rev-vdW-DF2 predicts that Ge2Ti2Te5 in P-3m1 (+3% uniaxial strain along [11-20], other dimensions held) has a calculated electronic band gap of 0.00 eV.

r2SCAN meta-GGA gives a two-dimensional (2D) nanosheet of hafnium disulfide (HfS$_{2}$) a lattice constant a of 3.646 angstrom, a mean NN distance of 2.547 angstrom, a geometric thickness (center to center of the outermost atoms) of 2.869 angstrom, a shortest Hf–X distance (X in the first shell) of 2.547 angstrom and a longest Hf bond length in the first coordination shell of 2.547 angstrom.

DFT (PBE) predicts that cubic perovskite yttrium orthoaluminate has an atomic volume of 10.3 Å³ per atom. In experiments on YAlO3 (P63/mmc), the volume is 12.34 Å³/atom (diffraction).

HSE06@PBE predicts that sodium niobate (NaNbO$_{3}$) in R3c (under uniaxial strain of +0.75% in the [0001] direction) has a calculated minimum vertical band gap of 4.743 eV. Experimentally, unstrained NaNbO3 (Pbcm) has a smallest direct gap of 4.45 eV (295 K, spectroscopic ellipsometry).

DFT (PBEsol) predicts that MgCdSn$_{2}$O$_{6}$ in R3 has a m$_{h}$* (harmonic average over directions) of 2.188 m_e, a polycrystalline shear modulus in the Voigt-Reuss-Hill approximation of 61.07 GPa, a Young's modulus E in the Hill approximation of 160.6 GPa, a second-order elastic constant C$_{11}$ of 276.9 GPa and a second-order elastic constant C$_{12}$ of 133.3 GPa.

DFT (PBE) predicts that rock-salt sodium hydride has a low-frequency dielectric constant of 9.8.

PET-MAD-S 1.6+D3(BJ) (machine-learned potential) predicts that In$_{2}$GaAl$_{3}$N$_{6}$ in Cm (remark: without LO-TO splitting) has a highest-frequency Γ mode without LO–TO splitting of 768 1/cm.

rVV10 gives Mn$_{3}$BN$_{3}$ in P4/mmm a density of states within about 0.2 eV of the Fermi energy of 0.640 states/eV per atom, a spin polarisation in the vicinity of the Fermi level of 4.40 % and a maximum spin magnetic moment on a single atom of 2.840 μB.

DFT (PBEsol) gives copper selenate (CuSeO$_{4}$) in Cmcm (under uniaxial strain of -0.75% in the [100] direction) a magnetic moment per atom of 0.17 Bohr magnetons per atom.

SevenNet-l3i5 (machine-learned potential) gives ScPb$_{2}$NbO$_{6}$ in Amm2 (remark: without LO-TO splitting) a highest-frequency Γ mode without LO–TO splitting of 690 1/cm.

MACE-MPA-0+D3(BJ) (machine-learned potential) predicts that ZrPtS$_{4}$ in P2/m (uniaxially strained by +2.4% along [010], zero transverse strain) has a ΔE vs. the undeformed cell of 5.636 meV/atom and a uniaxial stress σ (positive in tension) of 3.674 GPa.

DFT (PBE) gives lead(II) fluoride (PbF$_{2}$) in Fm$\bar{3}$m a min. optical phonon freq. at Γ (imag. as negative) of 97.08 1/cm.

r2SCAN meta-GGA predicts that Sr5V2SbO10 in Cm has a maximum spin magnetic moment on a single atom of 1.620 μB.

PET-MAD-S 1.6 (machine-learned potential) gives LiLu$_{4}$AlSe$_{8}$ in F$\bar{4}$3m (+2.4% biaxial strain in (110), no Poisson relaxation) a ΔE vs. the undeformed cell of 11.04 meV/atom and a mean biaxial stress (tension positive) of 2.755 GPa.

MACE-MPA-0 (machine-learned potential) predicts that NaSnNbBiO6 in F-43m has a heat of formation of -1.73 eV per atom.

PBE+D3(BJ) predicts that W$_{2}$MoReS$_{8}$ in Pmm2 (under uniaxial strain of +0.75% in the [100] direction) has a calculated electronic band gap of 0.00 eV.

DFT (PBE) gives NbWMo$_{2}$ in Cmm2 (under uniaxial strain of +1.5% in the [100] direction) a longest Nb bond length in the first coordination shell of 3.240 angstrom and an average strain perpendicular to the loading direction of -0.379 %.

DFT (PBEsol) gives HZO (HfZrO$_{4}$) in Pc (uniaxially strained by +2.25% along [001], zero transverse strain) a calculated minimum vertical band gap of 3.831 eV.

LAK gives tetragonal silver(I,III) oxide (+3% (100) biaxial strain) a calculated minimum vertical band gap of 0.426 eV.

DFT (PBE) gives CsSbSe$_{2}$ in P2/c a m$_{h}$* (harmonic average over directions) of 1.839 m_e.

PET-OMat-S (machine-learned potential) gives Cd5STe4 in R3m an atomic volume of 34.2 Å³ per atom.

DFT (PBEsol) predicts that MgAl in Fd$\bar{3}$m has a heat of formation of 0.04 eV per atom.

RPBE predicts that CrTiMoN$_{3}$ in P3m1 (remark: doubtful: it includes the strain energy of another functional's geometry) has a heat of formation of -0.61 eV per atom.

GLLB-SC gives Mo$_{2}$S$_{3}$Se in P3m1 (under uniaxial strain of -1% in the [0001] direction) a calculated minimum vertical band gap of 1.577 eV.